Calculations on ordered Mg$_{0.6}$Zn$_{0.4}$O [C2/m] (biaxially strained by -0.75% in the (010) plane) with MACE-MPA-0 (machine-learned potential) yield a volume of 9.8 Å³/atom.
Calculations on TlAlPAs [Cm] with r2SCAN meta-GGA yield an electron effective mass of 0.07 m_e.
Calculations on ordered In$_{0.75}$Ga$_{0.25}$Se [R3m] (uniaxial [11-20] strain of -1.6%) with r2SCAN+D3(BJ) (remark: without LO-TO splitting) yield a highest zone-center phonon of 265 cm-1.
In experiments on LiYF4 (scheelite, I41/a), the band gap is 10.3 eV (single crystal). Calculations on LiYF$_{4}$ [P4/mmm] with HSE06 hybrid DFT yield a calculated band gap of 9.21 eV.
With DFT (PBEsol), we obtain for MnCoPtAl [F-43m] a magnetic moment of 1.25 μB/atom.
With PBE0-1/3, we obtain for VIrGe [F-43m] a calculated band gap of 2.57 eV.
Calculations on Zr$_{6}$RuAlC$_{4}$ [P-6m2] with HSE06 hybrid DFT yield a density of states within about 0.4 eV of the Fermi level of 0.288 states/eV per atom.
With SevenNet-l3i5 (machine-learned potential), we obtain for Ba1 Mo1 O6 P1 [P312] (remark: not the ground state) a lowest optical phonon at the zone centre (negative if imaginary) of 94.63 cm⁻¹.
In experiments on K2SrTa2O7 (I4/mmm) at ambient pressure, the volume is 14.42 Å³/atom (diffraction). With PET-OMAD-S (machine-learned potential), we obtain for Ruddlesden–Popper K$_{2}$SrTa$_{2}$O$_{7}$ (pressure: 3 GPa) a volume of 13.9 Å³/atom.
Calculations on In2AlNAs2 [I-4m2] with PET-OMAD-S (machine-learned potential) (remark: without LO-TO splitting) yield a highest zone-center phonon of 420 cm-1.
Calculations on NiFe$_{5}$ [P2/m] with r2SCAN meta-GGA yield a magnetic moment of 2.43 μB/atom.
Calculations on SrAl$_{2}$Te$_{4}$ [Cccm] with DFT-LDA (remark: doubtful) yield a hole mass (harmonic mean over directions) of 0.512 m_e.
With HSE06+D3, we obtain for H$_{6}$O$_{2}$ICl [R3m] (biaxially strained by -2% in the (0001) plane) a lattice constant a of 4.858 Å, a density of 2.314 g/cm³, a mean distance to the nearest neighbour of 1.230 Å, a shortest distance from I to its first shell of neighbours of 2.263 Å, a longest distance from I to its first shell of neighbours of 2.263 Å and a strain normal to the (0001) plane of 3.464 %.
With GFN1-xTB (tight binding), we obtain for ordered AlP$_{0.8}$Sb$_{0.2}$ [Imm2] a lowest optical phonon at the zone centre (negative if imaginary) of 39.71 cm⁻¹.
Calculations on Ag3SbSe3 [R3c] (on the lattice of Ag3SbS3) with HSE06 hybrid DFT yield a calculated smallest direct gap of 1.570 eV.
When NbIr3 (Pm-3m) at ambient pressure is measured, the volume is 14.75 Å³/atom (diffraction). With HSE12, we obtain for NbIr$_{3}$ [Pm-3m] (pressure: 2 GPa) a volume of 14.5 Å³/atom.
With HSE06 hybrid DFT, we obtain for BeInAlSe$_{4}$ [I-4] a formation energy of -0.87 eV/atom.
Calculations on ZrTi$_{2}$S$_{2}$Se$_{4}$ [C2/m] with r2SCAN+rVV10 (remark: without LO-TO splitting) yield a highest zone-center phonon of 347 cm-1.
With DFT (PBEsol), we obtain for InAlPAs [R3m] (biaxially strained by -1% in the (0001) plane) an energy relative to the unstrained cell of 2.297 meV/atom and a mean in-plane stress, positive in tension of -1.525 GPa.
With HSE06 hybrid DFT, we obtain for LuGeNO$_{2}$ [Imma] a volume of 10.5 Å³/atom.
Calculations on Na$_{2}$Ag$_{2}$ThS$_{4}$ [C2/m] with PET-OMat-S (machine-learned potential) yield a shear modulus (Hill average) of 14.09 GPa, a Young's modulus (Hill average) of 36.51 GPa, a Poisson's ratio (Hill average) of 0.296, a longitudinal speed of sound in a polycrystal of 3.161 km/s, a transverse speed of sound in a polycrystal of 1.702 km/s and an elastic Debye temperature of 197.2 K.
Calculations on EuNiZnAl$_{2}$ [Fmm2] with DFT (PBEsol) yield a volume of 17.8 Å³/atom.
Calculations on CoAl$_{3}$ [P4/mmm] with HISS yield an elastic constant C44 of -7.46 GPa.
Calculations on InAl$_{4}$PAs$_{4}$ [Imm2] with AM05 yield a volume of 23.4 Å³/atom.
With r2SCAN meta-GGA, we obtain for BaAu$_{5}$Zn [I-4m2] a volume of 20.6 Å³/atom.
With DFT (PBEsol), we obtain for ScInS$_{2}$ [R-3m] a volume of 21.6 Å³/atom.
Calculations on CdCu$_{6}$Si [P-6m2] with DFT (PBEsol) yield a volume of 12.4 Å³/atom.
Calculations on CdZn3Se4 [P-4m2] with HSE06 hybrid DFT yield a volume of 24.5 Å³/atom.
With SOGGA, we obtain for roquesite (CuInS$_{2}$) ((001) biaxial strain, ε$_{∥}$ = +3%, ε$_{⊥}$ = 0) an energy relative to the unstrained cell of 17.05 meV/atom and a mean in-plane stress, positive in tension of 4.322 GPa.
With rVV10, we obtain for Lu$_{2}$N [R-3m] a bulk modulus of 94 GPa.
Calculations on Sn2Pb5Si [P3m1] with MS2 yield a density of states within about 0.2 eV of the Fermi level of 0.253 states/eV per atom.
Calculations on BaLu$_{2}$O$_{3}$ [P-3m1] with HSEsol+SOC yield a calculated band gap of 0.00 eV.